{"formula": "Al5As3Sb2", "sg": "Cm", "case": "Sn substituting for Sb, 1 in 6", "xc": "TASK", "remark": "doubtful: the moment doesn't fit the electron count, so bands are partly filled on this k-mesh", "theoretical largest spacing between adjacent energy levels near the Fermi level [eV]": 0.824, "theoretical energy gap between occupied and unoccupied states [eV]": 0.000}
{"formula": "Al2BAs3", "sg": "No. 119", "case": "neutral As_{B} center, supercell of 30 atoms", "xc": "HSE06", "remark": "doubtful", "theoretical largest spacing between adjacent energy levels near the Fermi level [eV]": 0.401}
{"formula": "Zn2SiO4-V", "sg": "Imma", "case": "Mg substituting for Zn (site 3 of 3), 1 in 8", "xc": "r2SCAN-L", "theoretical largest spacing between adjacent energy levels near the Fermi level [eV]": 2.879, "theoretical energy gap between occupied and unoccupied states [eV]": 2.879, "experimental value": "undoped Zn2SiO4 (willemite, R-3): band gap = 5.4 eV"}
{"formula": "KSrSb", "sg": "P63/mmc", "xc": "r2SCAN+rVV10", "theoretical largest spacing between adjacent energy levels near the Fermi level [eV]": 0.892, "theoretical energy gap between occupied and unoccupied states [eV]": 0.892}
{"formula": "InGa2Al5As8", "sg": "No. 8", "case": "Tl_{Al} center (site 1 of 5), substitution level 1/10", "xc": "TASK", "theoretical largest spacing between adjacent energy levels near the Fermi level [eV]": 1.662, "theoretical energy gap between occupied and unoccupied states [eV]": 1.662}
{"formula": "TiSi2C3", "sg": "P3m1", "xc": "HSE06", "theoretical largest spacing between adjacent energy levels near the Fermi level [eV]": 1.943, "theoretical energy gap between occupied and unoccupied states [eV]": 1.943}
{"formula": "AgCu2AsS4", "sg": "No. 121", "case": "neutral S_{As} center, supercell of 40 atoms", "xc": "r2SCAN+D4", "theoretical largest spacing between adjacent energy levels near the Fermi level [eV]": 0.272, "theoretical energy gap between occupied and unoccupied states [eV]": 0.064}
{"formula": "zircon-type lutetium vanadate", "sg": "No. 141", "case": "Na_{Lu} center, substitution level 1/6", "xc": "r²SCAN", "theoretical largest spacing between adjacent energy levels near the Fermi level [eV]": 3.182, "theoretical energy gap between occupied and unoccupied states [eV]": 0.000, "experimental value": "undoped LuVO4 (I41/amd): band gap = 3.87 eV (luminescence excitation spectra)"}
{"formula": "SnGe3Si", "sg": "Cm", "case": "N substituting for Ge (site 1 of 6), 1 in 18", "xc": "HSE06", "theoretical largest spacing between adjacent energy levels near the Fermi level [eV]": 0.237}
{"formula": "orthorhombic Rb₂PdO₂", "sg": "#36", "case": "K replacing Rb (4-fold site), 1 in 12", "xc": "HSE06", "theoretical largest spacing between adjacent energy levels near the Fermi level [eV]": 3.106, "theoretical energy gap between occupied and unoccupied states [eV]": 3.106}
{"formula": "Ga2AlB2As5", "sg": "R3m", "xc": "HSE06", "theoretical largest spacing between adjacent energy levels near the Fermi level [eV]": 0.952, "theoretical energy gap between occupied and unoccupied states [eV]": 0.952}
{"formula": "Tl2GeS3", "sg": "No. 2", "xc": "rVV10", "theoretical largest spacing between adjacent energy levels near the Fermi level [eV]": 1.286, "theoretical energy gap between occupied and unoccupied states [eV]": 1.286, "experimental value": "band gap = 2.3 eV"}
{"formula": "rutile germanium(IV) oxide", "sg": "No. 136", "xc": "HSE06", "theoretical largest spacing between adjacent energy levels near the Fermi level [eV]": 3.823, "theoretical energy gap between occupied and unoccupied states [eV]": 3.823, "experimental value": "band gap = 4.6 eV (rutile, single crystal, spectroscopic ellipsometry)"}
{"formula": "K2SrThSe4", "sg": "P2/m", "case": "As substituting for Se (next to 3 K, 2 Sr and 1 Th), 1 in 16", "xc": "RS-DDH", "remark": "doubtful", "theoretical largest spacing between adjacent energy levels near the Fermi level [eV]": 1.621}
{"formula": "CdHgZn2Te4", "sg": "No. 38", "xc": "DD-RSH-CAM", "theoretical largest spacing between adjacent energy levels near the Fermi level [eV]": 1.375, "theoretical energy gap between occupied and unoccupied states [eV]": 1.375}
{"formula": "BeZnSe2", "sg": "No. 26", "case": "neutral Zn_{Be} center, supercell of 32 atoms", "xc": "DD-r2SCANH", "theoretical largest spacing between adjacent energy levels near the Fermi level [eV]": 3.912, "theoretical energy gap between occupied and unoccupied states [eV]": 3.912}